Computed values

Compound, Space group, System, experiment, Theory, Remark, Result
Ga3 Hf3 Ti2, "P6_3/mcm, No. 193", "+1.6% (0001) biaxial strain, out-of-plane dimension fixed", -, r²SCAN, -, calculated band gap 0.00 eV
GaS, P63/mmc, started as NiAs type, -, PBE+D3(BJ), -, volume 17.8 Å³ per atom
hexagonal diamond Si, P63/mmc, -, "band gap = 1.2 eV (4-layer polytype, optical transmission)", GW (G₀W₀@LDA), -, calculated band gap 1.02 eV
AuAsP2O7, C2, on the lattice of AuSbP2O7, -, PBEsol, doubtful, hole mass (harmonic mean over directions) 2.448 m_e
As7 Mn12 Zr2, "P-6, No. 174", -, -, PBE, -, lattice constant a 9.795 Å; lattice constant c 3.579 Å
Ag1 S1 Te1 Y1, "Pmm2, No. 25", -, -, r²SCAN, -, hole mass (harmonic mean over directions) 0.648 m_e
Ge1 Sn3 Te4, "Pm-3m, No. 221", -, -, PET-OMat-S (machine-learned potential), -, formation energy -0.22 eV per atom
CuIn5Se8, P-42m, -, CuIn5Se8 (P-42m): band gap = 1.32 eV (film), PBEsol, doubtful: the gap is so narrow that the bands may be crossed or inverted, calculated band gap 0.11 eV
Bi2 Ca1 Mg2, "P-3m1, No. 164", uniaxial strain ∥ [1-100]: +1%, -, GW (G₀W₀@PBEsol), -, calculated band gap 0.97 eV
ZrWS3Se, P3m1, -, -, rev-vdW-DF2, -, density of states within about 0.2 eV of the Fermi level 0.238 states/eV per atom
NaSnFBr2, P4/mmm, -, -, PBEsol, doubtful: the gap is so narrow that the bands may be inverted, mean electron effective mass 0.48 electron masses
Cu1 Rh2, "I4/mcm, No. 140", -, -, WC, -, density of states within about 0.2 eV of the Fermi level 1.529 states/eV per atom; spin polarisation near the Fermi level -3.91 %; largest spin moment on one atom 0.720 μB
Al1 B1 Ga1 N3, "P3m1, No. 156", -, -, rSCAN, -, calculated band gap 3.77 eV
Al1 Pd1, "R-3m, No. 166", -, -, PBEsol, -, volume 14.5 Å³ per atom
Ge1 S5 Sn4, "I4/mmm, No. 139", -, -, SevenNet-l3i5 (machine-learned potential), without LO-TO splitting, highest zone-center phonon frequency 218 cm⁻¹
Nb3 P4 Ta1, "C2, No. 5", uniaxial strain ∥ [100]: +2.25%, -, r²SCAN, -, lattice constant a 4.822 Å; lattice constant b 11.32 Å; lattice constant c 4.714 Å; density 7.533 g/cm³; mean distance to the nearest neighbour 2.534 Å; shortest distance from Nb to its first shell of neighbours 2.534 Å
alpha-Zr, "P6_3/mmc, No. 194", P = 2 GPa, -, PBEsol, doubtful, mean Fermi velocity 3.461 10⁵ m/s
Ir3AgCu4Al8, Cm, -0.5% biaxial strain in the (100) plane, -, PBE, -, volume 15.1 Å³ per atom
Hf1 Mo4 N6 Zr1, "R3, No. 146", "biaxial ε∥ = +0.8%, (0001) plane", -, PBE, -, volume 10.9 Å³ per atom
In1 N4 Sc1 Y2, "R3m, No. 160", -, -, PBE, -, calculated band gap 0.85 eV
ScCu2InO4, C2/m, +3% uniaxial strain along [001], -, PBEsol, -, volume 13.4 Å³ per atom
brucite-type H2NiO2, -, -, "formation enthalpy = -529.7 kJ/mol, or -1.098 eV/atom (298 K)", rev-vdW-DF2, -, formation energy -0.90 eV per atom
Bi4 Cl1 O4 P1, "C2/m, No. 12", "biaxial ε∥ = -1%, (001) plane", -, HSE06@PBE, -, calculated band gap 0.93 eV
Co6 Fe1 Ru1 Si8, "R3, No. 146", -, -, PBEsol, -, net magnetic moment 0.10 μB per atom
Al4TeSeS2, P3m1, -, -, HSE06@PBE, -, calculated smallest direct gap 1.848 eV
Mo1 Se4 Sn1, "P-6m2, No. 187", "+2.25% (0001) biaxial strain, out-of-plane dimension fixed", -, LDA (VWN), -, density of states within about 0.2 eV of the Fermi level 0.310 states/eV per atom
δ-WN, P-6m2, +3.6% uniaxial strain along [1-100], -, PBE, -, lowest optical phonon at the zone centre (negative if imaginary) 411.3 cm⁻¹
wurtzite CuI, P63mc, -, CuI (F-43m): static permittivity = 6.5 (experimental value quoted from Hanson et al.), PBE, doubtful, static dielectric constant 7.7
Fe3RhN, Pm-3m, +0.8% biaxial strain in the (111) plane, -, LDA, -, "density of states within about 0.2 eV of the Fermi level 1.249 states/eV per atom; spin polarisation near the Fermi level -4.57 %; largest spin moment on one atom 1.907 μB; energy relative to the unstrained cell 1.064 meV/atom; mean in-plane stress, positive in tension 2.591 GPa"
Co2 S4 Zn1, "Fd-3m, No. 227", uniaxial strain ∥ [001]: +2%, -, PET-MAD-S 1.6+D3(BJ) (machine-learned potential), -, "energy relative to the unstrained cell 2.447 meV/atom; uniaxial stress, positive in tension 2.572 GPa"
Ge1 Pd1 Pt3 Si3, "Pm, No. 6", uniaxial strain ∥ [100]: -1%, -, LDA, -, longest distance from Pt to its first shell of neighbours 2.950 Å; mean transverse strain 0.359 %
fluorite PrO2, "Fm-3m, No. 225", P = 8 GPa, PrO2 (Fm-3m) at ambient pressure: volume = 13.08 Å³/atom (diffraction), r²SCAN, -, volume 12.6 Å³ per atom